r2SCAN gives Ca4IrO6 (R-3c, rhombohedral) a volume per atom of 12.7 Å^3/atom. Measurements on it find a volume of 12.59 Å³/atom (293 K, diffraction).
r2SCAN predicts that W2FeB2 (P4/mbm, tetragonal) has a total magnetic moment per atom of 0.00 μ_B/atom.
HSE06 gives Ca2PI (R-3m, rhombohedral) a ΔEf of -1.55 eV/atom.
r2SCAN gives TiNb2C3 (C2/c, monoclinic) a volume per atom of 10.9 Å^3/atom.
r2SCAN+rVV10 predicts that monoclinic GaTe (C2/m) has a shear elastic modulus of 15 GPa and a Young's modulus (Y) of 37 GPa.
r2SCAN gives CaFe2O4-type strontium yttrate a total magnetic moment per atom of 0.00 μ_B/atom.
r2SCAN+rVV10 gives ordered ZnTe0.2Se0.8 (I-4m2, tetragonal) a theoretical band gap Eg of 1.55 eV.
r2SCAN+U predicts that Al3CrO6 (R3, rhombohedral) has a shear elastic modulus of 152 GPa and a Young's modulus (Y) of 379 GPa.